At the r2SCAN meta-GGA level, the (100) surface plane of monoclinic tungsten dioxide shows a surface formation energy of 1.64 J m-2.
At the r2SCAN+rVV10 level, GeRu2Ti in P63/mmc, No. 194 shows a theoretical density of 8.90 g/cm^3, an E_compound − E_competing phases of 454 meV/atom, an atomization energy per atom of 5.92 eV/atom and a DOS(EF) of 1.05 per eV per atom.
According to r2SCAN meta-GGA, ordered CuIn1.5Al0.5 in P-4m2, No. 115 has a theoretical density of 7.09 g/cm^3, an E_compound − E_competing phases of 54 meV/atom, an atomization energy per atom of 3.16 eV/atom and a DOS(EF) of 0.30 per eV per atom.
According to r2SCAN meta-GGA, GaGe2Mn2N5 in C222, No. 21 has a theoretical density of 5.64 g/cm^3, an E_compound − E_competing phases of 30 meV/atom and an atomization energy per atom of 4.53 eV/atom.
According to r2SCANh, of the electrons alone, at long wavelengths, YHfTaO6 in P312 has a n_max − n_min of 0.191 and an optical index n of 1.996.
At the r2SCAN+rVV10 level, S14Te12W7 in P3, No. 143 shows a magnetic moment per atom of 0.00 μB per atom.
Experiment gives B2O3 (P3121) a volume of 9.05 Å³/atom (diffraction). At the r2SCAN meta-GGA level, B2O3 (boron oxide) in Ia-3, No. 206 shows an average volume per atom of 17.7 Å³/atom.
At the r2SCAN+rVV10 level, InGa2Se4 in Cc shows a κL along a at 300 K (BTE, r2SCAN) of 0.56 W m⁻¹ K⁻¹, a b-axis κl at T = 300 K obtained by solving the BTE with the r²SCAN functional of 0.45 W m⁻¹ K⁻¹, a κph ∥ c (300 K, BTE, r2SCAN) of 0.30 W m⁻¹ K⁻¹, a Λ at κ_cum/κL = 0.5 (r2SCAN phonon BTE, 300 K) of 8.0 nm, an isotopically pure average lattice thermal conductivity at 300 K (r2SCAN, BTE) of 0.44 W m⁻¹ K⁻¹ and a four-phonon scattering fraction for heat-carrying modes at 300 K from the Boltzmann transport equation with r2SCAN of 31.0 %.
According to DFT (PBEsol), BaPt3Si in P4mm has an average volume per atom of 19.2 Å³/atom.
At the Boltzmann equation in r2SCAN level, GeHfIrLi2RhSiTi in R3m, No. 160 (temperature: 300) shows a lattice thermal conductivity (κxx + κyy + κzz)/3 at 300 K (r2SCAN, BTE) of 9.86 W m⁻¹ K⁻¹, a minimum over directions of the lattice thermal conductivity κl at 300 K from r2SCAN Boltzmann transport of 7.43 W m⁻¹ K⁻¹, a highest-to-lowest directional ratio of lattice thermal conductivity κl at 300 K obtained by solving the BTE with r2SCAN force constants of 1.49, a ⟨Γ/ω⟩ (phonon BTE, r2SCAN, 300 K) of 0.56 % and a coherence fraction κC/(κP + κC) at 300 K from r2SCAN BTE calculations of 1.23 %.
At the HSE06 hybrid DFT level, LaMgBiO in P4/nmm shows a theoretical band gap Eg of 1.06 eV.
In the lab, Zn2SiO4 (R-3) shows a formation enthalpy of -1644 kJ/mol (willemite, 298 K). At the r2SCAN meta-GGA level, Zn2SiO4 in R-3 shows an E_f of -2.26 eV/atom.